Simulation summary

Calculations on CaYCu2 (Fm-3m) with r2SCAN yield a mean Bader basin volume (Ca) of 13.8 Å³, a mean Bader basin volume (Y) of 17.7 Å³ and a mean Bader basin volume (Cu) of 26.3 Å³. Calculations on rock salt LuBi with HSE06 yield a computed band gap of 0.00 eV. Experiment gives it a band gap of 0 eV (metallic, no gap). Calculations on Ba$_{2}$PaZrO$_{6}$ (#123) with r2SCAN yield an interband ε2 (0.5 eV) of 2.0, an interband ε2 (0.75 eV) of 0.68, an interband ε2 (1 eV) of 0.45, an interband ε2 (1.25 eV) of 0.37, an interband ε2 (1.5 eV) of 0.29 and an interband ε2 (2 eV) of 0.22. Calculations on ZnP (#61) with r2SCAN yield a mean Bader basin volume (Zn) of 13.5 Å³ and a mean Bader basin volume (P) of 20.8 Å³. With r2SCAN+rVV10, we obtain for KAmS$_{2}$ (#166) an electrons per atom (filled shells, K 3p) of 6.0, a band centre from the Fermi level (filled shells, K 3p) of -13.88 eV, an electrons per atom (filled shells, Am 6d) of 2.0, an electrons per atom (filled shells, Am 5f) of 6.4, a band centre from the Fermi level (filled shells, Am 5f) of -0.93 eV and an electrons per atom (filled shells, S 3p) of 4.7. Calculations on Cs$_{2}$CoSiO$_{4}$ (#36) with r2SCAN+U yield a bulk over shear modulus of 2.84, a longitudinal sound speed of 3.53 km/s, a transverse sound speed of 1.72 km/s, a mean sound speed of 1.94 km/s, a Debye temperature of 218 K and a minimum lattice thermal conductivity of 0.55 W/(m K). With r2SCAN+rVV10, we obtain for K$_{3}$LaNd$_{2}$Te$_{6}$ (#12) a nearest neighbours (Nd–Te) of 3.19 Å, a nearest neighbours (La–Te) of 3.23 Å and a nearest neighbours (K–Te) of 3.48 Å. With r2SCAN+rVV10, we obtain for K$_{2}$SiTe$_{5}$ (#140) an electrons per atom (filled shells, K 3p) of 6.0, a band centre from the valence band top (filled shells, K 3p) of -14.33 eV, an electrons per atom (filled shells, Si 3p) of 2.5, an electrons per atom (filled shells, Te 5s) of 1.8, a band centre from the valence band top (filled shells, Te 5s) of -10.88 eV and an electrons per atom (filled shells, Te 5p) of 4.4. Calculations on Zr$_{2}$AuGa (#123) with r2SCAN yield a quadrupole coupling size (Ga) of 38.6 MHz and a highest NQR line (Ga) of 19.3 MHz. Calculations on VWCr (#63) with r2SCAN yield an interband ε2 (0.5 eV) of 73, an interband ε2 (0.75 eV) of 56, an interband ε2 (1 eV) of 43, an interband ε2 (1.25 eV) of 37, an interband ε2 (1.5 eV) of 31 and an interband ε2 (2 eV) of 27. Calculations on La$_{5}$In (#65) with r2SCAN yield a reflectance (450 nm) of 67 %, a reflectance (550 nm) of 72 %, a reflectance (633 nm) of 72 % and a reflectance (650 nm) of 72 %. With r2SCAN, we obtain for ErCo12B6 (R-3m) (remark: 4f moments left out) a log moment slope with log volume of 1.73 and a hydrostatic bulk modulus of 222 GPa. Calculations on Ba$_{4}$In$_{2}$Se$_{2}$S$_{5}$ (#127) with r2SCAN+rVV10 yield a computed band gap of 2.63 eV. Calculations on LiNbO$_{3}$ (#99) with r2SCAN yield a bulk over shear modulus of 1.89, a longitudinal sound speed of 6.99 km/s, a transverse sound speed of 3.90 km/s, a mean sound speed of 4.34 km/s, a Debye temperature of 556 K and a minimum lattice thermal conductivity of 1.5 W/(m K). In experiments on LiNbO3 (R3c), the longitudinal speed of sound is 7.4 km/s, the transverse speed of sound is 3600 m/s (single crystal, quasi-shear wave, about 5 deg from Z axis in Y-Z plane) and the Debye temperature is 571 K (from elastic constants, niobium-rich crystal). Calculations on Bi$_{3}$SCl$_{7}$ (#156) with r2SCAN+rVV10 yield a band centre from the valence band top (filled shells, Cl 3p) of -1.90 eV. With r2SCAN, we obtain for Mg$_{2}$NiZn (#44) a quadrupole coupling size (Zn) of 7.77 MHz and a highest NQR line (Zn) of 2.32 MHz. With r2SCAN+rVV10 shifted to the HSE06 gap, we obtain for Pa2BrCl8 (C2/m) a refractive index at 589 nm (at 25° from c) of 1.50, a refractive index at 589 nm (at 16° from a) of 1.86 and a refractive index at 589 nm (along b) of 1.97. With r2SCAN+U, we obtain for Ba6La2Co4O15 (Cc) a magnetisation of 0.22 T. Calculations on NdHg$_{2}$ (#191) with r2SCAN yield a permittivity at 633 nm (ε1) of -4.3 and a permittivity at 633 nm (ε2) of 20. With r2SCAN, we obtain for Ni$_{9}$CuAl$_{2}$ (#123) a reflectance (450 nm) of 63 %, a reflectance (550 nm) of 64 %, a reflectance (633 nm) of 65 % and a reflectance (650 nm) of 65 %. Calculations on CoFeTa4O12 (Cmmm) with r2SCAN+U yield a mean Bader basin volume (Co) of 9.3 Å³, a mean Bader basin volume (Fe) of 9.5 Å³, a mean Bader basin volume (Ta) of 9.0 Å³ and a mean Bader basin volume (O) of 12.8 Å³. With r2SCAN, we obtain for Sc$_{2}$Ir$_{6}$C (#225) a states at the Fermi level per eV per atom of its element (Sc 3d) of 0.12, a states at the Fermi level per eV per atom of its element (Ir 5d) of 0.36 and a states at the Fermi level per eV per atom of its element (C 2p) of 0.078. Calculations on Na$_{4}$PdP$_{2}$S$_{8}$ (#2) with r2SCAN yield an electrons per atom (filled shells, Pd 4d) of 8.9, a band centre from the valence band top (filled shells, Pd 4d) of -2.18 eV, an electrons per atom (filled shells, P 3p) of 2.8, an electrons per atom (filled shells, S 3p) of 4.7 and a band centre from the valence band top (filled shells, S 3p) of -2.46 eV. Calculations on Mg$_{2}$Ni$_{3}$Sn$_{2}$ (#160) with r2SCAN yield an electrons per atom (filled shells, Ni 3d) of 9.0, a band centre from the Fermi level (filled shells, Ni 3d) of -1.94 eV, an electrons per atom (filled shells, Sn 5s) of 1.6, a band centre from the Fermi level (filled shells, Sn 5s) of -8.21 eV, an electrons per atom (filled shells, Sn 5p) of 3.5 and a band centre from the Fermi level (filled shells, Sn 5p) of -3.55 eV. Calculations on SrNpTaO$_{6}$ (#163) with r2SCAN yield an effective density of valence states at 300 K of 9.1e+20 per cm³, a distance to the next valence band of its spin of 0.00 eV and a distance to the valence top of the other spin of 1.92 eV. With r2SCAN, we obtain for Ni$_{4}$Sn$_{3}$Sb (#25) an energy of formation of -0.24 eV/atom. With r2SCAN+rVV10, we obtain for InBr$_{2}$F (#12) a mean electron mass of 0.50 m_e. Calculations on MgCoSb (#166) with r2SCAN (remark: metallic, and in good metals electrons carry most of the heat) yield a bulk over shear modulus of 1.38, a longitudinal sound speed of 4.93 km/s, a transverse sound speed of 3.00 km/s, a mean sound speed of 3.31 km/s, a Debye temperature of 376 K and a minimum lattice thermal conductivity of 0.88 W/(m K). With r2SCAN+rVV10, we obtain for PdSO$_{3}$ (#12) a mean Bader basin volume (Pd) of 17.4 Å³, a mean Bader basin volume (S) of 12.2 Å³ and a mean Bader basin volume (O) of 13.2 Å³. With r2SCAN+rVV10, we obtain for (NH$_{4}$)$_{2}$Cu$_{3}$(PO$_{3}$F)$_{4}$ (#14) an energy of formation of -1.66 eV/atom. Calculations on K$_{3}$Fe$_{2}$Cl$_{8}$ (#2) with r2SCAN+U+rVV10 yield a net moment of 0.00 μB/atom. Calculations on Ti$_{4}$C$_{2}$BiAs (#187) with r2SCAN yield an electrons per atom (filled shells, Ti 3d) of 2.9, a band centre from the Fermi level (filled shells, Ti 3d) of -2.52 eV, an electrons per atom (filled shells, C 2p) of 3.4, a band centre from the Fermi level (filled shells, C 2p) of -3.49 eV, an electrons per atom (filled shells, Bi 6s) of 1.7 and a band centre from the Fermi level (filled shells, Bi 6s) of -11.88 eV.